First-principles data

Compound	Space group	Case	Theory	Remark	Result	experimental value
TaWAl2N4	P3m1	-	PET-MAD-S 1.6 (machine-learned potential)	-	V/N 11.4 Å3/atom	-
ordered PtGe0.5Si0.5	Pmn21	+0.5% (010) biaxial strain	DFT (PBE)	-	V/N 16.2 Å3/atom	-
ordered Ge0.1875Si0.8125	Cm	-1% axial strain in the [100] direction	GFN1-xTB (tight binding)	doubtful	CBM effective mass 0.34 m_0	-
FeNbSe4	P-6m2	+0.75% axial strain in the [11-20] direction	rev-vdW-DF2	-	V/N 20.4 Å3/atom	-
aleksite (PbBi2S2Te2)	-	-	DFT-LDA	-	shear modulus (VRH average) 27.38 GPa; isotropic Young's modulus in the Voigt–Reuss–Hill (VRH) scheme 68.98 GPa; C11 95.19 GPa; C12 26.46 GPa; C13 34.04 GPa; C33 58.97 GPa	-
MgNiCo4O8	F-43m	-	PET-OMat-S (machine-learned potential)	-	incompressibility 192 GPa	-
hexagonal cadmium telluride	P63mc	-	GW (G0W0 from PBE)	-	computed band gap 1.58 eV	CdTe (P63mc): band gap = 1.47 eV (film, UV-Vis absorption)
ScTlS2	P63/mmc	-	HSE06 hybrid DFT	-	computed band gap 1.47 eV	band gap = 1.51 eV (optical)
Sr2PbSnO6	P4/mmm	under 5 GPa	HSE06 hybrid DFT	-	computed minimum vertical band gap 1.758 eV	-
rock-salt lanthanum monoselenide	Fm-3m	-	r2SCAN meta-GGA	-	computed band gap 0.00 eV	band gap = 0 eV (NaCl type, a metal, no gap)
Ni2NBr	P3m1	under 5 GPa	revPBE	-	V/N 14.3 Å3/atom	-
TiMoSSe3	P3m1	-3% (0001) biaxial strain	GFN1-xTB (tight binding)	doubtful: it relaxed to a cell whose proportions differ from the given one's by over 8%	V/N 18.3 Å3/atom	-
ordered Mg0.5Zn0.5Se	P3m1	-	r2SCAN meta-GGA	-	incompressibility 56 GPa	-
Ge3C	P-4m2	-	r2SCAN meta-GGA	-	electronic DOS in a window of about ±0.2 eV centered on the Fermi energy 0.068 states/eV per atom	-
Ga2AuBi3	P6/mmm	-	DFT (PBE)	-	electronic DOS in a window of about ±0.2 eV centered on the Fermi energy 0.506 states/eV per atom	-
InAlAsSb	P3m1	-	DFT-LDA	without LO-TO splitting	highest phonon wavenumber at q = 0 (without LO–TO splitting) 344 cm^-1	-
LiAgGeS3	P21	-1% (001) biaxial strain	PET-OMat-S (machine-learned potential)	-	strain energy per atom 0.998 meV atom⁻¹; ⟨σ∥⟩ (tension positive) -0.723 GPa	-
CdAlInTe4	I-4	-	DFT (PBE)	-	CBM effective mass 0.14 m_0	-
HfSiO4 (hafnium silicate)	Ima2	uniaxial strain ∥ [100]: +1%, transverse dimensions constant	AM05	-	CBM effective mass 2.15 m_0	-
In5Bi3	I4/mcm	-	PET-OMat-S (machine-learned potential)	-	V/N 29.9 Å3/atom	-
InB6As7	Fmm2	-	PBE+D3(BJ)	-	ρ 4.399 g/cc; mean nearest-neighbour (NN) spacing 1.985 Å; a-axis lattice constant 7.118 Å; length of lattice vector b 24.79 Å; c-axis lattice parameter 6.024 Å; average first-shell bond length around the As site 1.968 Å	-
ZrCl4 (zirconium tetrachloride)	P2/c	+1.2% axial strain in the [100] direction	PBE+D3(BJ)	-	V/N 27.7 Å3/atom	unstrained ZrCl4 (P2/c): volume = 27.82 Å³/atom (diffraction)
PdFe2	Immm	-	PET-OMat-S (machine-learned potential)	doubtful: it relaxed to a cell whose proportions differ from the given one's by over 8%	incompressibility 173 GPa	-
Cd3HgZn2S6	Cm	-	DFT (PBE)	-	CBM effective mass 0.11 m_0	-